| Formula | Space group | Case | experimental value | Functional | Remark | Result |
|---|---|---|---|---|---|---|
| cubic titanium disulfide | #227 | - | - | DFT-HSE06 | - | lowest optical phonon at the zone centre (negative if imaginary) -95.09 cm⁻¹ |
| GePbS4 | I-4 | - | - | PET-MAD-S 1.6 (machine-learned potential) | - | shear modulus (Hill average) 9.53 GPa; Young's modulus (Hill average) 24.19 GPa; elastic constant C11 28.87 GPa; elastic constant C12 3.73 GPa; elastic constant C13 19.03 GPa; elastic constant C33 32.80 GPa |
| rhombohedral lanthanum gallate | - | - | volume = 11.91 Å³/atom (diffraction) | r²SCAN+D3(BJ) | - | volume 11.7 Å³/atom |
| CaPtFeSi2 | I-4m2 | - | - | DFT-HSE06 | - | energy of formation -0.53 eV/atom |
| GaNbO4 (gallium niobate) | #216 | - | - | DSH | - | computed smallest direct gap 9.236 eV |
| FeGa5Hf | #123 | -1.2% uniaxial strain along [100] | - | DFT-HSE06 | - | computed band gap 0.00 eV |
| NbS (niobium monosulfide) | #187 | - | - | MS-B86bl | - | density of states within about 0.2 eV of the Fermi level 0.614 states/eV per atom; mean Fermi velocity 5.837 10⁵ m/s |
| Ga2Se3 (gallium(III) selenide) | #62 | - | Ga2Se3 (β, Cc): band gap = 1.98 eV (300 K, indirect, optical absorption) | PBE0 | - | computed band gap 2.76 eV |
| InLa6Pb3 | #25 | - | - | DFT-r2SCAN | doubtful: it relaxed to a cell whose proportions differ from the given one's by over 8% | volume 34.5 Å³/atom |
| Al3Au4Zn | #123 | - | - | PET-MAD-S 1.6 (machine-learned potential) | - | elastic constant C11 115.5 GPa; elastic constant C12 111.8 GPa; elastic constant C13 126.5 GPa; elastic constant C33 153.1 GPa; elastic constant C44 23.80 GPa |
| CrMgO6Te | #149 | - | - | DFT-PBEsol | - | elastic constant C13 64.50 GPa; elastic constant C33 152.8 GPa; elastic constant C44 54.23 GPa; largest spin moment on one atom 1.729 μB; Poisson's ratio (Hill average) 0.286; longitudinal speed of sound in a polycrystal 6.479 km/s |
| Ba2OSnSr | #123 | - | - | DFT-HSE06 | - | volume 30.9 Å³/atom |
| HgMgTe2 | #115 | -0.5% biaxial strain in the (001) plane | - | DFT-r2SCAN | - | volume 34.5 Å³/atom |
| AuIn2Zr | #123 | - | - | DFT-r2SCAN | - | energy of formation -0.45 eV/atom |
| CuRh2Zn3 | #65 | - | - | SevenNet-l3i5 (machine-learned potential) | - | lowest optical phonon at the zone centre (negative if imaginary) 82.89 cm⁻¹ |
| Al2Se2Te | #109 | at 8 GPa | - | DFT-r2SCAN | - | volume 23.7 Å³/atom |
| delafossite CuO2Sc | #166 | -2.4% uniaxial strain along [0001] | - | DFT-r2SCAN | - | mean transverse strain 0.919 % |
| CsCl-type CuPd | - | - | - | rSCAN | doubtful: the average over energy may be far from the value at the Fermi level itself, and can even change the other way | density of states within about 0.2 eV of the Fermi level 0.837 states/eV per atom |
| β-cristobalite aluminum phosphate | #216 | - | AlPO4 (P3221): formation enthalpy = -1734 kJ/mol (298.15 K, HF solution calorimetry of Juza et al.) | SCAN | - | energy of formation -2.94 eV/atom |
| AlAuTiZn | #47 | - | - | DFT-PBEsol | - | density of states within about 0.2 eV of the Fermi level 0.549 states/eV per atom; mean Fermi velocity 4.471 10⁵ m/s |
| AgAu3Zr2 | #99 | - | - | DFT-HSE06 | - | computed band gap 0.00 eV |
| AlGaIn2Sb4 | #82 | - | - | r²SCAN+SOC | - | energy of formation -0.25 eV/atom |
| MgRhTiTl | #216 | - | - | DFT-PBEsol | - | volume 16.7 Å³/atom |
| CsCl-type FeV | - | -3% biaxial strain in the (001) plane, other dimensions held | unstrained FeV (Pm-3m): saturation moment per atom = 0.41 μB (saturation magnetisation) | DFT-r2SCAN | doubtful | net moment 0.42 μB/atom |
| Cd2MgTe3 | #36 | -2.25% uniaxial strain along [001], other dimensions held | - | DSH | - | computed smallest direct gap 2.668 eV |
| CsKIn2Pb2 | P4mm | - | - | DFT-r2SCAN | - | lowest optical phonon at the zone centre (negative if imaginary) 25.21 cm⁻¹ |
| BrGa2I | #12 | - | - | PET-OMat-S+D3(BJ) (machine-learned potential) | without LO-TO splitting | top optical phonon 315 cm-1 |
| W2Cr3Fe | Amm2 | - | - | DFT-PBEsol | - | longitudinal speed of sound in a polycrystal 5.713 km/s; transverse speed of sound in a polycrystal 2.846 km/s; elastic Debye temperature 407.6 K |
| Li2TlPO4 | I-42m | - | - | DFT-r2SCAN | - | energy of formation -2.16 eV/atom |
| Sr2ZnO3 | Pnma | - | - | DFT-PBEsol | - | lowest optical phonon at the zone centre (negative if imaginary) 55.59 cm⁻¹ |
| CrIrS | #63 | - | - | HSE12 | - | computed band gap 0.00 eV |
| Cu4FeS4 | #121 | +1% uniaxial strain along [001] | - | DFT-PBEsol | without LO-TO splitting | top optical phonon 373 cm-1 |